* aluminium monosulfide (P2/m), temperature: 300: Boltzmann equation in r2SCAN orientation-averaged phonon thermal conductivity at 300 K from r²SCAN Boltzmann transport calculations 10.73 W m⁻¹ K⁻¹, smallest principal value of the lattice thermal conductivity tensor at 300 K calculated with the r²SCAN functional 2.55 W m⁻¹ K⁻¹, r2SCAN anisotropy ratio (max/min) of the lattice thermal conductivity κ_L at 300 K 8.2, mode-averaged phonon linewidth normalized by frequency at 300 K with the r2SCAN meta-GGA 0.8 %, wave-like tunneling fraction of the lattice thermal conductivity at 300 K from the Boltzmann transport equation with r2SCAN 2.31 %
* AlAuGeTe₄ (I4̄), temperature: 300: Boltzmann equation in r2SCAN+rVV10 orientation-averaged phonon thermal conductivity at 300 K from r²SCAN Boltzmann transport calculations 1.33 W m⁻¹ K⁻¹, lowest directional κ_L at 300 K (r2SCAN, phonon BTE) 1.25 W m⁻¹ K⁻¹, ratio of κ_L in the most conductive direction to that in the least conductive at 300 K (Boltzmann transport, r²SCAN) 1.10, mean fractional phonon linewidth at T = 300 K from r²SCAN Boltzmann transport calculations 2.17 %, wave-like tunneling fraction of the lattice thermal conductivity at 300 K from the Boltzmann transport equation with r2SCAN 3.92 %
* zircon-type YAsO4 (I41/amd), temperature: 300: Boltzmann equation in r2SCAN orientation-averaged phonon thermal conductivity at 300 K from r²SCAN Boltzmann transport calculations 13.45 W m⁻¹ K⁻¹, lowest directional κ_L at 300 K (r2SCAN, phonon BTE) 11.15 W m⁻¹ K⁻¹, ratio of κ_L in the most conductive direction to that in the least conductive at 300 K (Boltzmann transport, r²SCAN) 1.62, mean fractional phonon linewidth at T = 300 K from r²SCAN Boltzmann transport calculations 1.20 %, wave-like tunneling fraction of the lattice thermal conductivity at 300 K from the Boltzmann transport equation with r2SCAN 3.23 %
* Nb₃NiBi₂PbTlO₁₃ (P1), temperature: 300: Boltzmann equation in r2SCAN (remark: without scattering by spins) orientation-averaged phonon thermal conductivity at 300 K from r²SCAN Boltzmann transport calculations 1.56 W m⁻¹ K⁻¹, lowest directional κ_L at 300 K (r2SCAN, phonon BTE) 1.49 W m⁻¹ K⁻¹, ratio of κ_L in the most conductive direction to that in the least conductive at 300 K (Boltzmann transport, r²SCAN) 1.08
* Ge2As3P (Pmm2), temperature: 300: Boltzmann equation in r2SCAN+rVV10 (remark: relaxed again to a c axis 11% shorter than its try's) orientation-averaged phonon thermal conductivity at 300 K from r²SCAN Boltzmann transport calculations 9.19 W m⁻¹ K⁻¹, lowest directional κ_L at 300 K (r2SCAN, phonon BTE) 3.13 W m⁻¹ K⁻¹, ratio of κ_L in the most conductive direction to that in the least conductive at 300 K (Boltzmann transport, r²SCAN) 4.47, mean fractional phonon linewidth at T = 300 K from r²SCAN Boltzmann transport calculations 0.51 %, wave-like tunneling fraction of the lattice thermal conductivity at 300 K from the Boltzmann transport equation with r2SCAN 1.26 %
* Cd₃Cs₂Te₄ (Pnma), temperature: 300: Boltzmann equation in r2SCAN+rVV10 orientation-averaged phonon thermal conductivity at 300 K from r²SCAN Boltzmann transport calculations 0.35 W m⁻¹ K⁻¹, lowest directional κ_L at 300 K (r2SCAN, phonon BTE) 0.26 W m⁻¹ K⁻¹, ratio of κ_L in the most conductive direction to that in the least conductive at 300 K (Boltzmann transport, r²SCAN) 1.59, mean relative phonon linewidth at 300 K (dispersion-corrected r2SCAN) 4.8 %, wave-like tunneling fraction of the lattice thermal conductivity at 300 K from r2SCAN with van der Waals corrections 35 %
* beryllium orthosilicate (R3̄), temperature: 300: Boltzmann equation in r2SCAN orientation-averaged phonon thermal conductivity at 300 K from r²SCAN Boltzmann transport calculations 60.90 W m⁻¹ K⁻¹, lowest directional κ_L at 300 K (r2SCAN, phonon BTE) 50.93 W m⁻¹ K⁻¹, ratio of κ_L in the most conductive direction to that in the least conductive at 300 K (Boltzmann transport, r²SCAN) 1.59, mean fractional phonon linewidth at T = 300 K from r²SCAN Boltzmann transport calculations 0.31 %, wave-like tunneling fraction of the lattice thermal conductivity at 300 K from the Boltzmann transport equation with r2SCAN 1.44 %
* Bi₃LuPbSi₃O₁₃ (P6₃), temperature: 300: Boltzmann equation in r2SCAN orientation-averaged phonon thermal conductivity at 300 K from r²SCAN Boltzmann transport calculations 1.38 W m⁻¹ K⁻¹, lowest directional κ_L at 300 K (r2SCAN, phonon BTE) 1.34 W m⁻¹ K⁻¹, ratio of κ_L in the most conductive direction to that in the least conductive at 300 K (Boltzmann transport, r²SCAN) 1.08, mode-averaged phonon linewidth normalized by frequency at 300 K with the r2SCAN meta-GGA 3.8 %, r2SCAN coherence fraction κ_C/(κ_P + κ_C) at 300 K 36 %
* AlSi₈S (P3̄m1), temperature: 300: Boltzmann equation in r2SCAN+rVV10 orientation-averaged phonon thermal conductivity at 300 K from r²SCAN Boltzmann transport calculations 38.16 W m⁻¹ K⁻¹, vdW-corrected r2SCAN phonon thermal conductivity κ_ph in the direction of poorest heat conduction at 300 K 4.13 W m⁻¹ K⁻¹, ratio of κ_L in the most conductive direction to that in the least conductive at 300 K (Boltzmann transport, r²SCAN) 13.37, mean relative phonon linewidth at 300 K (dispersion-corrected r2SCAN) 0.4 %, wave-like tunneling fraction of the lattice thermal conductivity at 300 K from the Boltzmann transport equation with r2SCAN 0.98 %
* mercuric sulfide (C2/c), temperature: 300: Boltzmann equation in r2SCAN+rVV10 orientation-averaged phonon thermal conductivity at 300 K from r²SCAN Boltzmann transport calculations 1.44 W m⁻¹ K⁻¹, lowest directional κ_L at 300 K (r2SCAN, phonon BTE) 0.72 W m⁻¹ K⁻¹, ratio of κ_L in the most conductive direction to that in the least conductive at 300 K (Boltzmann transport, r²SCAN) 3.69, mean fractional phonon linewidth at T = 300 K from r²SCAN Boltzmann transport calculations 5.76 %, wave-like tunneling fraction of the lattice thermal conductivity at 300 K from the Boltzmann transport equation with r2SCAN 6.88 %
* WBaSiN₄ (P6₃), temperature: 300: Boltzmann equation in r2SCAN orientation-averaged phonon thermal conductivity at 300 K from r²SCAN Boltzmann transport calculations 1.75 W m⁻¹ K⁻¹, lowest directional κ_L at 300 K (r2SCAN, phonon BTE) 1.18 W m⁻¹ K⁻¹, ratio of κ_L in the most conductive direction to that in the least conductive at 300 K (Boltzmann transport, r²SCAN) 2.47, mode-averaged phonon linewidth normalized by frequency at 300 K with the r2SCAN meta-GGA 6.9 %, wave-like tunneling fraction of the lattice thermal conductivity at 300 K from the Boltzmann transport equation with r2SCAN 30.97 %
* hafnium orthosilicate (I4₁/amd), temperature: 300: Boltzmann equation in r2SCAN orientation-averaged phonon thermal conductivity at 300 K from r²SCAN Boltzmann transport calculations 20.29 W m⁻¹ K⁻¹, lowest directional κ_L at 300 K (r2SCAN, phonon BTE) 19.32 W m⁻¹ K⁻¹, ratio of κ_L in the most conductive direction to that in the least conductive at 300 K (Boltzmann transport, r²SCAN) 1.15, mean fractional phonon linewidth at T = 300 K from r²SCAN Boltzmann transport calculations 1.00 %, wave-like tunneling fraction of the lattice thermal conductivity at 300 K from the Boltzmann transport equation with r2SCAN 1.60 %; vs lab value: thermal conductivity 11 W/(m K) (polycrystal, 295 K)